Calculated properties

Task: estimate the DFT-PBEsol result for MnOTe [Imm2] (-2% biaxial strain in the (001) plane).
Answer: volume 18 Å³ per atom

Q: What does PBE+D3(BJ) give for Ta2O3Se [P3m1]?
A: The volume is 14 Å³ per atom.

Q: What does PBE+D3(BJ) give for CrO3 [Ama2] (-0.75% uniaxial strain along [001])?
A: The volume is 15 Å³ per atom.
When unstrained CrO3 (Ama2) is measured, the volume is 14.71 Å³/atom (diffraction).

Q: What does MACE-MPA-0+D3(BJ) (machine-learned potential) give for ScIn2AlO6 [R3] (+2.4% biaxial strain in the (0001) plane)?
A: The volume is 12 Å³ per atom.

Q: What does PET-OMAD-S (machine-learned potential) give for KAg3Se2 [C2/m] (-1.5% biaxial strain in the (010) plane)?
A: The volume is 23 Å³ per atom.
When unstrained KAg3Se2 (C2/m) is measured, the volume is 23.98 Å³/atom (diffraction).

Q: What does DFT-PBEsol give for Mg2Pd3O8 [P63mc]?
A: The volume is 11 Å³ per atom.

Q: What does DFT-PBEsol give for WC-type NbN (-1.2% biaxial strain in the (10-10) plane)?
A: The volume is 10 Å³ per atom.
Experimentally, unstrained NbN (P-6m2) has a volume of 10.44 Å³/atom (diffraction).

Task: estimate the DFT (LDA) result for rutile SnO2 (at 8 GPa).
Answer: volume 11 Å³ per atom
Measurements on SnO2 (P42/mnm) at ambient pressure find a volume of 11.97 Å³/atom (diffraction).

Task: estimate the DFT-PBEsol result for Ti2Ni [Fd-3m] (at 1.5 GPa) (remark: doubtful: the cell may not be fully relaxed).
Answer: volume 14 Å³ per atom
Experiment gives Ti2Ni (Fd-3m) at ambient pressure a volume of 14.94 Å³/atom (diffraction).

Q: What does GFN1-xTB (tight binding) give for SiGe [R-3m]?
A: The volume is 23 Å³ per atom.

Q: What does GFN1-xTB (tight binding) give for NbWSSe3 [P3m1] (+1% biaxial strain in the (0001) plane)?
A: The volume is 18 Å³ per atom.

Task: estimate the DFT-PBEsol result for TiSi [Cmmm] (at 7.5 GPa).
Answer: volume 13 Å³ per atom

Q: What does SevenNet-0 (machine-learned potential) give for cubic ZrN (at 10 GPa)?
A: The volume is 12 Å³ per atom.
Experiment gives ZrN (Fm-3m) at ambient pressure a volume of 11.99 Å³/atom (diffraction).

Q: What does rev-vdW-DF2 give for AsAl3B2N6 [P3m1] (at 1.5 GPa)?
A: The volume is 9 Å³ per atom.

Task: estimate the PET-OMAD-S (machine-learned potential) result for Rb2NbCl6 [Fm-3m].
Answer: volume 27 Å³ per atom

Task: estimate the EAM (force field) result for Cu3Pt [Pm-3m].
Answer: volume 12 Å³ per atom

Task: estimate the MACE-MPA-0 (machine-learned potential) result for NbMoN2 [P-6m2] (at 2.5 GPa).
Answer: volume 10 Å³ per atom

Task: estimate the rev-vdW-DF2 result for Ge2As2STe4 [R3m].
Answer: volume 27 Å³ per atom

Q: What does MS2 give for TiNbSiGe [Pmm2]?
A: The volume is 16 Å³ per atom.

Q: What does DFT-PBEsol give for IrPt3GeSi3 [Pm]?
A: The volume is 15 Å³ per atom.

Q: What does DFT-PBEsol give for Mg4TiSnO8 [P2/m]?
A: The volume is 11 Å³ per atom.

Q: What does rVV10 give for GeBi2Sb2Te7 [P-3m1]?
A: The volume is 34 Å³ per atom.

Q: What does DFT-PBEsol give for ordered Mg0.75Hg0.25S0.25Te0.75 [Pmm2]?
A: The volume is 31 Å³ per atom.

Task: estimate the SevenNet-l3i5+D3(BJ) (machine-learned potential) result for HfF2I2 [Cmmm] (+0.8% uniaxial strain along [100]).
Answer: volume 31 Å³ per atom